Simulation summary

Pb2HgSn2S5 (#166) by HSE06 -> calculated Eg 0.64 eV
InGa4As2Sb3 (Imm2) by PBEsol -> elastic Debye temperature θD 260.8 K
GaAlNSb (#31) by MN12-SX -> calculated Eg 0.00 eV
hexagonal lanthana, [1-100] axis strained uniaxially by +2% by r2SCAN -> volume per atom 16.4 Å³ per atom; vs lab value: unstrained La2O3 (Ia-3): volume = 18.62 Å³/atom (diffraction)
LuCuGe (#194) by PET-OMAD-S (machine-learned potential) -> frequency of the lowest Γ-point optical mode (negative values denote imaginary frequencies) -91.11 cm^-1
CuCd (#62) by SevenNet-0 (machine-learned potential) -> volume per atom 16.5 Å³ per atom
ordered Mg0.25Cd0.25Zn0.5 (#139), using the MgAuZn2 cell parameters by LDA -> density of states N(E) averaged over approximately EF ± 0.2 eV 0.283 states/eV per atom, avg. Fermi velocity vF 11.60 10⁵ m/s
YCu2Sn (Fm-3m) by PET-MAD-S 1.6 (machine-learned potential) -> K0 81 GPa
Be2SnSiP4 (#82) by r2SCAN (remark: without LO-TO splitting) -> ω_max(Γ) 598 cm^-1
TaNb2W2Ti (#65) by r2SCAN+SOC -> volume per atom 17.1 Å³ per atom
Ni2Si (dinickel silicide) (#189) by MACE-MPA-0 (machine-learned potential) -> volume per atom 11.0 Å³ per atom; vs lab value: Ni2Si (P63/mmc): volume = 10.22 Å³/atom (diffraction)
ordered Sn0.25Si0.25Ge0.5 (#160), biaxially strained by +1.5% in the (0001) plane by PBEsol -> unit-cell parameter a 4.176 Å, c-axis lattice parameter 20.11 Å, volumetric mass density 4.789 g/cc, average nearest-neighbor distance 2.472 Å, shortest Sn–neighbor distance in the first coordination shell 2.595 Å, longest Sn bond length in the first coordination shell 2.649 Å
Rh4Ni (#87) by MACE-MPA-0 (machine-learned potential) -> frequency of the lowest Γ-point optical mode (negative values denote imaginary frequencies) 130.4 cm^-1
Ga4C3 (#166), using the Al4C3 cell parameters by HSE06 (remark: without LO-TO splitting) -> ω_max(Γ) 826 cm^-1
1T-hafnium ditelluride (#164), at a pressure of 0.5 GPa by rev-vdW-DF2 (remark: without LO-TO splitting) -> ω_max(Γ) 182 cm^-1
ordered NaCl0.75Br0.25 (#221) by LDA -> average electronic part of the relative permittivity 2.689, zero-frequency electronic refractive index (directional average) 1.640, birefringence (ne − no) 0.000
AgNi2Si (#140) by r2SCAN -> room-temperature resistivity 16.3 μΩ-cm
BaZnS2O8 (R-3) by MACE-MPA-0 (machine-learned potential) -> E_form -1.98 eV atom⁻¹
InAl2P3 (#119), ε = +3% along [001], all other strain components zero by DSH -> calculated Eg 2.30 eV
PbMgSnHgTe4 (#10) by PBEsol (remark: doubtful: the cell and its end members may not have kept one structure) -> mixing enthalpy with respect to P2/m PbSn2HgTe4 and P2/m PbMg2HgTe4 13.81 meV per atom
ordered AlAs0.2Sb0.8 (#160), [1-100] axis strained uniaxially by +2% by LDA -> calculated Eg 0.27 eV
AsNO (#145) by AFQMC -> cohesive energy per atom 3.783 eV atom⁻¹
Hf4CuN2S (#187) by r2SCAN -> volumetric mass density 11.94 g/cc, average nearest-neighbor distance 2.362 Å, unit-cell parameter a 3.261 Å, c-axis lattice parameter 12.65 Å, mean Cu-site bond distance (CN = 6) 2.766 Å
ScIr2Ga (Fm-3m), +1% biaxial strain in the (110) plane by SevenNet-l3i5 (machine-learned potential) -> frequency of the lowest Γ-point optical mode (negative values denote imaginary frequencies) 102.8 cm^-1